DFT results

Calculations on SrCdBiF in P4/nmm, tetragonal (-2% axial strain in the [110] direction) with DFT (r2SCAN) (remark: without LO-TO splitting) yield a highest zone-center phonon of 231 cm-1.
With hybrid DFT (HSE06), we obtain for NiLi3 in P4/mmm, tetragonal (remark: doubtful: it relaxed to a cell whose proportions differ from the given one's by over 8%) a bulk modulus of 27 GPa.
With DFT-PBEsol, we obtain for CaNiN in P42/mmc a formation energy of -0.7 eV/atom.
Calculations on YRh2Sn in I4/mmm, tetragonal with DFT (r2SCAN) yield a resistivity from phonons at 300 K (in the basal plane) of 42.68 μΩ cm, a resistivity from phonons at 300 K (along c) of 7.655 μΩ cm, an electron-phonon coupling constant λ of 0.259 and an electrons' mean free path at 300 K of 10.62 nm.
Calculations on TiNb2RuN4 in P-3m1, trigonal with r2SCAN+SOC yield a formation energy of -0.9 eV/atom.
Calculations on YLu2F3Br6 in C2/m, monoclinic (+0.5% axial strain in the [001] direction) with HSE06+D3(BJ) yield a lowest optical phonon at the zone centre (negative if imaginary) of 40.45 cm⁻¹.
Calculations on niobium monophosphide in Pnma, orthorhombic with PBEsol+DMFT yield a largest lasting moment of a d shell in the paramagnet of 0.067 μB, a largest instantaneous moment of a d shell of 1.722 μB and a mass enhancement of the quasiparticles of 1.096.
Calculations on Ni3Sn in Pm-3m, cubic (in the Ni3Ga lattice) with mBEEF yield a magnetic moment of 0.0 μB/atom.
Calculations on Mg2GeSe4 in Fd-3m, cubic (at p = 1.5 GPa) with DFT-PBEsol yield a volume of 22 Å³/atom.
Calculations on Ag2Tl in Cm, monoclinic with WC (remark: doubtful: it includes the strain energy of another functional's geometry) yield a formation energy of 0.1 eV/atom.
Calculations on HgPbSe in P3m1, trigonal with DFT-PBEsol yield a shear modulus (Hill average) of 11.97 GPa, a Young's modulus (Hill average) of 30.86 GPa, an elastic constant C11 of 45.08 GPa, an elastic constant C12 of 9.66 GPa, an elastic constant C13 of 20.09 GPa and an elastic constant C33 of 29.72 GPa.
Calculations on Sn2Ge2Se3Te in Pm with hybrid DFT (HSE06) yield a computed smallest direct gap of 0.988 eV.
With DFT-PBEsol, we obtain for Co3Si in Pm-3m (+1.5% biaxial strain in the (111) plane, other dimensions held) a lowest optical phonon at the zone centre (negative if imaginary) of 180.5 cm⁻¹.
With DFT-PBEsol, we obtain for Sn2GeSi in C2 (+2.4% uniaxial strain along [100]) a volume of 28 Å³/atom.
In the lab, CoPt3 (Pm-3m) shows a volume of 14.06 Å³/atom (diffraction). With MEAM (force field), we obtain for CoPt3 in Pm-3m, cubic a volume of 14 Å³/atom.
Measurements on unstrained KNbO3 (orthorhombic perovskite, Amm2) find a highest zone-centre phonon of 602 cm⁻¹ (ceramic, 300 K, Raman scattering). Calculations on tetragonal potassium metaniobate (uniaxial strain ∥ [001]: -4.5%, transverse dimensions constant) with optB88-vdW (remark: without LO-TO splitting) yield a highest zone-center phonon of 582 cm-1.
Calculations on Pd7Ag in Fm-3m, cubic with DFT-PBEsol (remark: without LO-TO splitting) yield a highest zone-center phonon of 234 cm-1.
With BLYP, we obtain for La6As2Se3S in C2, monoclinic a density of states within about 0.4 eV of the Fermi level of 0.528 states/eV per atom.
With HISS, we obtain for Sr2PtAu in P4/mmm a volume of 27 Å³/atom.
With PET-MAD-S 1.6+D3(BJ) (machine-learned potential), we obtain for K2CdThTe4 in P2/m, monoclinic a volume of 35 Å³/atom.
Calculations on Cu3Al2 in I4/mmm, tetragonal with DFT (r2SCAN) yield a resistivity times mean free path, ρλ (along c) of 11.75 10⁻¹⁶ Ω m².
Calculations on CsRbCd2P2 in P4mm, tetragonal with DFT (r2SCAN) yield a highest zone-centre vibration of the computed cell of 245.3 cm⁻¹.
Calculations on TaCr2 in Fd-3m with DFT-PBEsol yield a density of states within about 0.2 eV of the Fermi level of 1.012 states/eV per atom, a shear modulus (Hill average) of 83.13 GPa, a Young's modulus (Hill average) of 225.6 GPa, an elastic constant C11 of 359.4 GPa, an elastic constant C12 of 215.1 GPa and an elastic constant C44 of 91.35 GPa.
Calculations on Li4NCl in R-3m, rhombohedral (ε_biax = -0.5% in the (0001) plane) with GLLB-SC (remark: doubtful) yield a hole mass (harmonic mean over directions) of 1.370 m_e.